Calculated properties

HSE06@PBE predicts that a sheet of CdF2 has a theoretical bandgap of 5.88 eV.
SCAN gives molybdenum iron boride (Mo2FeB2) in P4/mbm, tetragonal (+2% axial strain in the [100] direction) a near-Fermi-level density of states (DOS, window half-width ≈ 0.2 eV) of 0.462 states/eV per atom, a spin polarization ratio near the Fermi energy of 3.01 % and a maximum spin magnetic moment on a single atom of 2.085 μ_B.
DFT (LDA) gives In2SeS in Pm, monoclinic (-2.4% equibiaxial strain in (001)) a theoretical direct band gap of 0.708 eV.
DFT-PBE predicts that Ba2HgB2O6 in R-3m (at 2.5 GPa) has a volumetric change of -3.239 %.
DFT-r2SCAN gives K2Cr2Al2O7 in P-3m1, trigonal a maximum spin magnetic moment on a single atom of 2.770 μ_B.
DFT-HSE06 gives Li2PbWO6 in P4/m, tetragonal (keeping the Li2GeWO6 lattice) a theoretical bandgap of 2.40 eV.
DFT-PBEsol predicts that rhombohedral Sb in R-3m (at 1.5 GPa) has a lattice constant a of 4.298 Å, a unit-cell edge length c of 10.87 Å, a volumetric mass density of 6.979 g/cm³, an average nearest-neighbor distance of 2.920 Å, a minimum first-shell coordination distance d_min of Sb of 2.920 Å and a distance from Sb to its farthest first-shell neighbor of 3.239 Å. As measured, Sb (R-3m) at ambient pressure has a = 4.31, c = 11.279 Å (powder, 298 K) and a density of 6.691 g/cm³ (at STP).
DFT-PBE predicts that Ba2Ir2N3F3 in Fmm2 has a volume of 19.9 A^3/atom.